We ran MACE-MPA-0 (machine-learned potential) on MnFe2Co [R-3m] (remark: without LO-TO splitting) and found that its maximum zone-center phonon frequency (no LO-TO splitting) is 215 cm^-1.
When SrMnNO$_2$ [P4/mmm, no. 123] is calculated with DFT-PBE, the magnetic moment is 0.39 μ_B/atom.
When Ta2VN3 [P-6] (-1.5% biaxial strain in the (0001) plane) is calculated with DFT (LDA) (remark: doubtful), the mean density of states in a window of roughly ±0.2 eV centred on E$_F$ is 0.181 states/eV per atom.
We ran Stillinger-Weber (force field) on HgZn$_3$S$_4$ [P3m1, no. 156] (-1.5% biaxial strain parallel to (0001)) and found that its elastic strain energy is 3.105 meV/atom and its mean in-plane normal stress in the tension-positive convention is -1.478 GPa.
We ran DFT (LDA) on CoP$_4$ [Immm, no. 71] (remark: doubtful: it includes the strain energy of another functional's geometry) and found that its formation energy from the elements is -0.04 eV per atom.
When MnFe4Pt2Ni3 [Pm] is calculated with DFT-PBEsol (remark: doubtful: it includes the strain energy of another functional's geometry), the formation energy from the elements is -0.06 eV per atom.
We ran DFT-PBEsol on La$_3$Zn [Pm-3m, no. 221] and found that its lattice constant a is 4.850 angstrom, its crystal density is 7.018 g/cc and its mean nearest-neighbour (NN) spacing is 3.429 angstrom.
When ZrVCN [P4/mmm, no. 123] is calculated with PET-MAD-S 1.6 (machine-learned potential), the cell volume per atom is 11.0 A^3/atom.
We ran MACE-MPA-0 (machine-learned potential) on Pt7NiGe3Si5 [Pm] (+1.2% biaxial strain in the (001) plane) and found that its cell volume per atom is 15.6 A^3/atom.
We ran DFT (LDA) on Ag$_3$NaS$_2$ [Ibam, no. 72] (in the Ag$_3$CuS$_2$ lattice) and found that its calculated band-gap energy is 1.35 eV.
We ran HSEsol on Mo2S3Se [P3m1] (+3% uniaxial strain along [1-100]) and found that its calculated minimum vertical band gap is 1.740 eV.
When C11b TaNi$_2$ (under biaxial strain of +2.25% in the (100) plane, other dimensions fixed) is calculated with PBE+SOC, the mean density of states in a window of roughly ±0.2 eV centred on E$_F$ is 0.496 states/eV per atom and the average electron speed at the Fermi level is 3.740 10⁵ m/s.
When La$_2$TiN$_2$S$_2$ [P-6m2, no. 187] is calculated with PET-MAD-S 1.6 (machine-learned potential), the Voigt–Reuss–Hill shear modulus is 28.66 GPa, the Young's modulus E in the Hill approximation is 78.76 GPa, the C11 is 159.2 GPa, the C12 is 105.1 GPa, the C13 is 26.65 GPa and the C33 is 308.2 GPa.
When CdI2-type PtSe$_2$ (+1% biaxial strain parallel to (0001)) is calculated with DFT (LDA), the cell volume per atom is 19.4 A^3/atom. In experiments on unstrained PtSe2 (P-3m1), the volume is 20.18 Å³/atom (diffraction).
When RbAgO [I4/mmm] (-1% biaxial strain in the (100) plane) is calculated with WC, the cell volume per atom is 23.6 A^3/atom. In experiments on unstrained RbAgO (I4/mmm), the volume is 23.74 Å³/atom (diffraction).
When HgPb$_3$STe$_3$ [Pmm2, no. 25] is calculated with DFT-PBE (remark: doubtful: it includes the strain energy of another functional's geometry), the formation energy from the elements is -0.30 eV per atom.
When Zn$_4$ZrP$_2$Bi$_2$ [P4/mmm, no. 123] is calculated with MACE-MPA-0 (machine-learned potential), the bulk modulus B$_0$ is 60 GPa.
We ran DFT (r2SCAN) on PbHgAsBr [R3m, no. 160] (in the CdHgAsBr lattice) and found that its mean density of states in a window of roughly ±0.2 eV centred on E$_F$ is 0.200 states/eV per atom and its average electron speed at the Fermi level is 2.743 10⁵ m/s.
We ran PBE+D3(BJ) on Ag2H2PCl [Pm] and found that its lattice constant a is 3.761 angstrom, its unit-cell parameter b is 4.585 angstrom, its cell length c is 6.239 angstrom, its crystal density is 4.481 g/cc, its mean nearest-neighbour (NN) spacing is 1.679 angstrom and its angle between the a and c axes of the conventional cell is 101.8 °.
When SnSi$_6$C$_7$ [R3m, no. 160] is calculated with GFN1-xTB (tight binding), the orientationally averaged effective hole mass (harmonic average) is 1.624 m_0.
When Ga$_2$AlP$_3$ [I-4m2, no. 119] (-0.75% biaxial strain parallel to (001)) is calculated with GFN1-xTB (tight binding), the frequency of the lowest Γ-point optical mode (negative values denote imaginary frequencies) is 86.88 cm^-1.
We ran HSE06@PBE on CdZnS2 [P3m1] and found that its calculated band-gap energy is 2.36 eV.
When a sheet of CoPd5Br2 (on the lattice of CoPd5I2) is calculated with hybrid DFT (HSE06) (remark: doubtful: this k-mesh is coarse for a metal), the work function is 5.46 eV.
When Mo$_4$SSe$_7$ [P3m1, no. 156] (-0.5% biaxial strain parallel to (0001)) is calculated with GFN1-xTB (tight binding) (remark: doubtful: it relaxed to a cell whose proportions differ from the given one's by over 8%), the orientationally averaged effective hole mass (harmonic average) is 1.450 m_0, the elastic strain energy is 0.488 meV/atom and the mean in-plane normal stress in the tension-positive convention is -0.796 GPa.